DFT results

formula, space group, system, functional, remark, maximum zone-center phonon frequency (no LO-TO splitting) [cm^-1], measured
Y2ZnIn, Fm-3m, -, HSE06 hybrid DFT, without LO-TO splitting, 153, -
BaSr5SO3Te2, Cm, -, GGA-PBEsol, without LO-TO splitting, 357, -
W7Ag, C2/m, -, SevenNet-0 (machine-learned potential), without LO-TO splitting, 194, -
InAl3Sb4, Cm, -, GGA-PBEsol, without LO-TO splitting, 313, -
Mn2N (dimanganese nitride), Pnnm, -, PET-OMat-S (machine-learned potential), without LO-TO splitting, 524, -
Cu3N, Pm-3m, +2.25% biaxial strain in the (001) plane, PBEsol+U, without LO-TO splitting, 718, "Cu3N (cubic anti-ReO3, Pm-3m): highest zone-centre phonon = 629.1 cm⁻¹ (film, FTIR reflectivity and transmissivity)"
RhCuAl6, Fm-3m, -, DFT-LDA, without LO-TO splitting, 410, -
CoAlSb, F-43m, -, SevenNet-l3i5 (machine-learned potential), without LO-TO splitting, 258, -
LaHBrI, R3m, at 0.5 GPa, SevenNet-l3i5+D3(BJ) (machine-learned potential), without LO-TO splitting, 1011, -
isoferroplatinum (FePt3), -, -0.8% biaxial strain in the (001) plane, GGA-PBEsol, not the ground state; without LO-TO splitting, 199, -
Lu3Ni2Au, P4/mmm, -, HISS, without LO-TO splitting, 142, -
RbTaF6 (rubidium hexafluorotantalate), Fm-3m, -, r²SCAN+D3(BJ)-ATM, without LO-TO splitting, 695, -
ZrRhAs, F-43m, -, GGA-PBEsol, without LO-TO splitting, 227, -
AgCu, Pmma, -, GGA-PBEsol, without LO-TO splitting, 209, -
Ni2Al, Cmc2_1, at 10 GPa, GGA-PBEsol, without LO-TO splitting, 405, -
SrZrPd2, P4/mmm, "-1.5% biaxial strain in the (001) plane, other dimensions held", GGA-PBEsol, without LO-TO splitting, 186, -
W3Al2Si4, C2, -, GGA-PBEsol, without LO-TO splitting, 434, -
La2Pt2Al, Immm, -, r2SCAN meta-GGA, without LO-TO splitting, 279, -
Ge4SSe2Te, Cmmm, -, GGA-PBEsol, without LO-TO splitting, 181, -
Zn2SeTe, P3m1, -, GAM, without LO-TO splitting, 205, -
ZrGeSb, P4/nmm, "+2% uniaxial strain along [001], other dimensions held", SevenNet-l3i5 (machine-learned potential), without LO-TO splitting, 164, -
HfSnPtSe6, R3, -, r²SCAN+D3(BJ), without LO-TO splitting, 230, -
AcAgOTe, P4/nmm, -, CAM-B3LYP, without LO-TO splitting, 408, -
ZrPt2S2Te4, P3m1, "+2.25% biaxial strain in the (0001) plane, other dimensions held", r²SCAN+rVV10, without LO-TO splitting, 286, -
InSiS3, P-31m, +1% biaxial strain in the (0001) plane, DFT-LDA, without LO-TO splitting, 571, -
Hg2Cd2Se2TeS, P1, -, PET-OMat-S+D3(BJ) (machine-learned potential), without LO-TO splitting, 258, -
CaTaGe, P4/nmm, -, PET-OMAD-S (machine-learned potential), without LO-TO splitting, 222, -
Ag2GaAlSe4, I-4, -, r2SCAN meta-GGA, without LO-TO splitting, 348, -
SnSi4, C2/m, -, r2SCAN meta-GGA, without LO-TO splitting, 494, -
TaCr2Mn, F-43m, -, PET-OMat-S (machine-learned potential), without LO-TO splitting, 282, -
Rh2CuInB, P4/mmm, -, GGA-PBEsol, without LO-TO splitting, 599, -
D019 MoIr3, -, +2.4% biaxial strain in the (11-20) plane, r2SCAN meta-GGA, without LO-TO splitting, 205, -